Simulation summary

Compound & Symmetry & System & Functional & Remark & Volume [Å³ per atom] & experimental value \\
\hline
NiB$_{2}$ & #59 & - & HISS & - & 7.6 & - \\
MgHfCu$_{4}$ & #216 & - & DFT (LDA) & - & 13.4 & - \\
Rb$_{4}$SeTe & #166 & - & DFT (LDA) & - & 43.3 & - \\
Ga$_{3}$As$_{2}$Sb & #156 & - & DFT-PBEsol & - & 24.6 & - \\
Sr$_{2}$Cu$_{2}$InSi & #99 & - & vdW-DF2 & - & 26.2 & - \\
ScGaAl$_{2}$N$_{4}$ & #65 & biaxially strained by +1% in the (100) plane & DFT-PBEsol & - & 9.5 & - \\
Ti$_{3}$Si$_{4}$C$_{7}$ & #160 & - & r2SCAN+D3(BJ) & - & 11.4 & - \\
Ir$_{4}$NiAu & #123 & - & DFT-PBEsol & - & 14.0 & - \\
SrMg$_{2}$Sb$_{2}$O$_{8}$ & #148 & - & PBEsol+D3(BJ) & - & 12.8 & - \\
α-quartz SiO$_{2}$ & #154 & at 3 GPa & TPSS & - & 12.4 & SiO2 (P3221) at ambient pressure: volume = 12.56 Å³/atom (diffraction) \\
MgCdZn$_{2}$O$_{4}$ & #25 & - & vdW-DF2 & - & 13.9 & - \\
Lu$_{2}$ScInO & #123 & - & DFT-r2SCAN & - & 19.1 & - \\
cubic Fr2KYBr6 & Fm-3m, cubic & - & DFT-r2SCAN & - & 41.1 & - \\
TeO$_{2}$ & #43 & - & DFT-r2SCAN & - & 15.8 & TeO2 (P41212): volume = 14.66 Å³/atom (diffraction) \\
AlTe & C2/m & - & DFT (LDA) & - & 30.0 & - \\
ZrSnO4 & Cmmm & at 8 GPa & rSCAN & - & 12.1 & - \\
AuSbF$_{6}$ & #148 & - & DFT-PBEsol & - & 17.2 & - \\
CsAgC2 & C2/m & - & DFT-PBEsol & doubtful: it relaxed to a cell whose proportions differ from the given one's by over 8% & 29.5 & - \\
Sc$_{4}$Au$_{6}$CuPd & #107 & - & DFT-r2SCAN & - & 17.7 & - \\
Zr$_{2}$PdIrCu$_{2}$In$_{2}$ & #115 & - & HSE12s & - & 17.1 & - \\
WAl$_{3}$ & #25 & - & BEEF-vdW & - & 15.4 & - \\
CsCl-type LaZn & #221 & - & r2SCAN+SOC & - & 26.4 & volume = 26.37 Å³/atom (diffraction) \\
HfPtCu4 & F-43m & - & PET-OMat-S (machine-learned potential) & - & 13.5 & - \\
Ag$_{4}$I$_{3}$Cl & #221 & - & DFT-r2SCAN & - & 27.0 & - \\
HfNb$_{5}$ & #65 & - & PET-OMat-S (machine-learned potential) & - & 18.9 & - \\
BaPdCuGa & #160 & biaxially strained by +3% in the (0001) plane & PET-OMAD-S (machine-learned potential) & - & 23.6 & - \\
LaAu$_{2}$Ge$_{2}$ & #139 & - & MS0 & - & 20.4 & - \\
cubic Laves phase NbCo$_{2}$ & - & - & SCAN & - & 12.3 & volume = 12.95 Å³/atom (diffraction) \\
orthorhombic RbK2F3 & Immm, orthorhombic & - & DFT (LDA) & - & 18.9 & - \\
Ge$_{4}$RuP$_{4}$ & #1 & biaxially strained by -3% in the (001) plane & DFT-r2SCAN & - & 17.4 & - \\
Cd3Mg2Se2Te3 & R3m & - & r2SCAN+D3(BJ) & - & 31.4 & - \\
In$_{2}$SiO & #122 & - & DFT-HSE06 & - & 21.2 & - \\